Q: What does PBEsol give for TaNb3O8 [Cmmm] (+1% uniaxial strain along [001])?
A: The mean density of states in a window of roughly ±0.4 eV centred on E$_{F}$ is 0.479 states/eV per atom, the strain energy is 0.875 meV atom⁻¹ and the axial stress under uniaxial loading (tensile positive) is 2.198 GPa.

Task: estimate the PBE result for SrY2Si2 [P4mm] (-1% uniaxial strain along [001]).
Answer: calculated bandgap energy 0.00 eV

Q: What does PBEsol give for O$_{4}$SiZr [I$\bar{4}$m2, no. 119] (remark: without LO-TO splitting)?
A: The top zone-centre optical mode is 781 cm-1.
When O4SiZr (zircon, tetragonal, I41/amd) is measured, the highest zone-centre phonon is 1008 cm⁻¹ (Raman spectroscopy).

Q: What does PBE give for Bi3AlO6 [Imm2]?
A: The conduction-band effective mass is 0.72 m₀.